First-principles data

[r2SCAN meta-GGA] monoclinic nickel germanide Ni3Ge4 in #12: shear modulus = 54 GPa, E-modulus = 144 GPa
[isotropic Eliashberg theory in r²SCAN] hexagonal Ba-Ni-Cu compound Ba2Ni2Cu in #186: T_c (iso. Eliashberg, r2SCAN, incl. any SOC correction) = 0.0 K
[r2SCAN meta-GGA] cubic strontium yttrium oxide Sr3YO4 in #221: reflectivity difference ΔR between polarisations at λ = 555 nm = 0 points
[r2SCAN meta-GGA] tetragonal Li-Ag-Au compound LiAg11Au4 in #139: bulk modulus B_0 = 107 GPa
[r2SCAN meta-GGA] LiBa2AlS4 in P21/m: formation energy = -1.99 eV per atom
[r2SCAN meta-GGA] tetragonal Ta-Mo compound TaMo in #129: theoretical density = 13.77 g/cm³, E_hull (compound itself excluded from the hull) = 59 meV per atom, crystal binding energy relative to isolated atoms = 6.93 eV per atom, N(E_F) = 0.57 per eV per atom
[r²SCAN+rVV10] orthorhombic copper titanium telluride Cu2TiTe3 in #44: average volume per atom = 26.2 Å^3/atom; vs lab value: Cu2TiTe3 (C2/m): volume = 23.34 Å³/atom (diffraction)
[G0W0 with spin-orbit coupling] monoclinic scandium gallium rhodium oxide ScGa2RhO6 in #11: computed bandgap = 3.26 eV
[r²SCAN+rVV10] orthorhombic Ga5P3Se3 in #25, (010) facet: γ_surf = 0.79 J m-2
[r2SCAN meta-GGA] rhombohedral zinc scandium nitride ZnSc9N10 in #160: computed bandgap = 0.00 eV
[r2SCAN meta-GGA] tetragonal calcium iridium silicide CaIr2Si2 in #139: bulk modulus B_0 = 152 GPa
[r2SCAN meta-GGA] Ca3Zn4ON4 in R-3m, (0001) surface: γ_surf = 0.92 J m-2
[r2SCAN meta-GGA] Sr2Sn2V4WMoO22 in P1: shear modulus = 34 GPa, E-modulus = 85 GPa
[DFT (PBEsol)] cadmium(II) telluride (CdTe), temperature: 300: largest principal value of the PBEsol BTE lattice thermal conductivity tensor at room temperature = 6.02 W/m·K, directionally averaged isotopically pure lattice thermal conductivity κ_lat at room temperature from the Boltzmann transport equation with the PBEsol functional = 6.18 W/m·K, four-phonon scattering fraction for heat-carrying phonons at room temperature (BTE, PBEsol) = 34.9 %, phonon mean free path at 50% cumulative lattice thermal conductivity at room temperature (BTE, PBEsol) = 170.6 nm, κ_L along a at room temperature (PBEsol, phonon BTE) = 6.02 W/m·K, lattice thermal conductivity along the b axis at room temperature from the Boltzmann transport equation with PBEsol = 6.02 W/m·K; vs lab value: thermal conductivity = 5.85 W/(m K) (sphalerite, 300 K)
[r²SCANh] Cs2LuGaO4 in P63mc: formation energy = -2.43 eV per atom
[r²SCAN+rVV10 with the gap of HSE06, with independent particles] Li2ScZrSb8O15N in C2: optical constant k of the film at 193 nm = 1.17, refractive index n of the film at 193 nm = 2.14